crystal & space group & case & theory & mean atomic volume [Å3/atom] & observed \\
\hline
rhombohedral Bi$_2$In$_2$S & R-3m & - & AM05 & 26.8 & - \\
cubic Li$_3$Pb & Fm-3m & external pressure of 3 GPa & BEEF-vdW & 17.1 & Li3Pb (Fm-3m) at ambient pressure: volume = 18.69 Å³/atom (diffraction) \\